Computed values

Task: estimate the MACE-MPA-0 (machine-learned potential) result for Ge5Si (space group P3m1, No. 156) (+2.25% biaxial strain in the (11-20) plane).
Answer: minimum optical phonon frequency ω_min at the Γ point (imaginary modes negative) 63.19 cm⁻¹

Q: What does GGA-PBEsol give for AlBN2 (space group P3m1) (at 8 GPa)?
A: The static relative permittivity is 9.9.

Q: What does r²SCAN give for MgSrO4 (space group I422, No. 97)?
A: The conduction-band effective mass is 0.87 m0.

Q: What does B3LYP give for Na2NiO2 (space group Immm, No. 71) (+3% uniaxial strain along [100], other dimensions held)?
A: The calculated lowest direct bandgap is 3.863 eV.

Task: estimate the r²SCAN result for CdGeAs2 (cadmium germanium arsenide) (space group Aem2, No. 39) (+0.8% biaxial strain in the (100) plane).
Answer: cell volume per atom 25.8 Å^3/atom

Q: What does DFT-LDA give for Mn2HfTiO6 (space group R3, No. 146) (+1% biaxial strain in the (0001) plane)?
A: The largest local spin magnetic moment μ_spin is 4.093 Bohr magnetons, the energy relative to the unstrained structure is 1.689 meV/atom and the avg. in-plane stress (+ = tension) is 2.797 GPa.

Q: What does PET-OMAD-S (machine-learned potential) give for vacancy-ordered double perovskite Cs2PdBr6 (space group Fm-3m) (remark: without LO-TO splitting)?
A: The highest phonon wavenumber at q = 0 (without LO–TO splitting) is 257 cm⁻¹.
Experimentally, it has a highest zone-centre phonon of 255 cm⁻¹ (powder, far-infrared ATR peak).

Q: What does PET-OMAD-S (machine-learned potential) give for Mo2Ti2Si3Ge (space group Pm) (-1% biaxial strain in the (001) plane)?
A: The cell volume per atom is 14.8 Å^3/atom.

Q: What does GGA-PBEsol give for Mn2NiCdSb2 (space group R3m, No. 160)?
A: The cell volume per atom is 20.0 Å^3/atom.

Task: estimate the r²SCAN result for vacancy-ordered double perovskite Cs2SnCl6 (space group Fm-3m) (remark: doubtful).
Answer: harmonic average of the effective mass of holes over crystal directions 1.921 m0

Q: What does DFT-LDA give for cubic cesium lead fluoride?
A: The conduction-band effective mass is 0.41 m0.

Task: estimate the PBE+U result for GdEuP6 (space group C2/m, No. 12).
Answer: a 11.25 Å, lattice parameter b 7.465 Å, c lattice constant 8.223 Å and angle β between the conventional lattice vectors a and c 107.4 deg